First-principles data

Calculations on Cd3S2Se (space group P3m1) with PET-OMAD-S (machine-learned potential) yield a V/N of 25.8 Å³ per atom.
Calculations on TiNbGe4 (space group F222) (at 10 GPa) with SCAN yield a V/N of 14.9 Å³ per atom.
Calculations on Ba2ZrSnO6 (space group P4/mmm) (+1.2% biaxial strain parallel to (110)) with LAK yield a V/N of 15.0 Å³ per atom.
Calculations on NaOH (space group Pbcm) with PBEsol+D3 yield a V/N of 9.1 Å³ per atom. When NaOH (P21/m) is measured, the volume is 10.98 Å³/atom (diffraction).
With GFN1-xTB (tight binding), we obtain for SiGe (space group P3m1) (at 2 GPa) a V/N of 22.5 Å³ per atom.
Calculations on HfTa2Nb2N5 (space group I4mm) (+1.5% biaxial strain parallel to (001)) with PBEsol yield a V/N of 10.9 Å³ per atom.
Calculations on fluorite ThO2 (-1% biaxial strain parallel to (001)) with SevenNet-l3i5 (machine-learned potential) yield a V/N of 14.6 Å³ per atom. When unstrained ThO2 (Fm-3m) is measured, the volume is 14.63 Å³/atom (diffraction).
With PBEsol, we obtain for Ru6Ge2Si (space group P-6) a V/N of 13.8 Å³ per atom.
Calculations on Zn3Bi2S2Cl8 (space group C2/m) with r²SCAN+D3(BJ) yield a V/N of 23.6 Å³ per atom.
With PET-OMAD-S+D3(BJ) (machine-learned potential), we obtain for CdSiNSb (space group P3m1) (at 0.5 gigapascals) a V/N of 19.9 Å³ per atom.
With PBE+D3(BJ), we obtain for BiVSe4 (space group P-6m2) a V/N of 23.0 Å³ per atom.
With PET-OMat-S (machine-learned potential), we obtain for LaBi2FeO6 (space group R3) a V/N of 15.4 Å³ per atom.
Calculations on Rb2KCo2O4 (space group Fdd2) with PBE+U yield a V/N of 17.0 Å³ per atom.
With PET-OMat-S (machine-learned potential), we obtain for CuCoAl2 (space group P4/mmm) a V/N of 12.4 Å³ per atom.
With r²SCAN+D3(BJ), we obtain for HfZrSe2Te2 (space group P-3m1) (-1.5% biaxial strain parallel to (0001)) a V/N of 27.3 Å³ per atom.
With r2SCAN, we obtain for Sc2AlGa3P6 (space group Cm) (at 1.5 gigapascals) a V/N of 18.2 Å³ per atom.
Calculations on fcc Pb with PBEsol yield a V/N of 30.0 Å³ per atom. In the lab, Pb (Fm-3m) shows a volume of 30.32 Å³/atom (diffraction).
Calculations on WRuO4 (space group Cmmm) (-2% biaxial strain parallel to (010)) with PBE yield a V/N of 10.8 Å³ per atom.
Calculations on B2 RuAl with PBE yield a V/N of 13.6 Å³ per atom. As measured, it has a volume of 13.39 Å³/atom (diffraction).
Calculations on ScSn2VO6 (space group P4/mmm) with PBE yield a V/N of 12.6 Å³ per atom.
Calculations on B1 KI with PET-OMAD-S (machine-learned potential) yield a V/N of 43.0 Å³ per atom. Experimentally, it has a volume of 44.09 Å³/atom (diffraction).
With PET-OMat-S (machine-learned potential), we obtain for Cs2CoSe2 (space group Ibam) (remark: not the ground state) a V/N of 35.8 Å³ per atom.
Calculations on Al2SeS (space group P-3m1) with PBE+D3(BJ) yield a V/N of 23.0 Å³ per atom.
With PBE, we obtain for RuCo5 (space group P2/m) (+1% strain applied along the [010] axis) a V/N of 11.5 Å³ per atom.
With RPBE, we obtain for SiSe2 (space group P3121) a V/N of 28.4 Å³ per atom. As measured, SiSe2 (Ibam) has a volume of 28.25 Å³/atom (diffraction).
With PBE, we obtain for Ti2SiGe (space group C2/m) (-1.2% biaxial strain in the (001) plane) a V/N of 15.2 Å³ per atom.
Calculations on In2GaAlSb4 (space group P3m1) (+1.2% biaxial strain in the (0001) plane) with PBEsol yield a V/N of 32.3 Å³ per atom.
With PET-MAD-S 1.6 (machine-learned potential), we obtain for AgLiCl2 (space group R-3m) a V/N of 19.3 Å³ per atom.
With LDA, we obtain for WTiSi2 (space group P-6m2) a V/N of 14.3 Å³ per atom.
Calculations on sinoite (Si2N2O) (+0.5% strain applied along the [001] axis) with PET-OMAD-S+D3(BJ) (machine-learned potential) yield a V/N of 11.8 Å³ per atom. In the lab, unstrained Si2N2O (Cmc21) shows a volume of 11.81 Å³/atom (diffraction).
With LDA, we obtain for RbNaPb2Cl6 (space group P4/mmm) (at 6 gigapascals) a V/N of 27.6 Å³ per atom.
With PBE+D3, we obtain for Se (space group C2/m) a V/N of 22.5 Å³ per atom. In experiments on Se (P21/c), the volume is 30.28 Å³/atom (diffraction).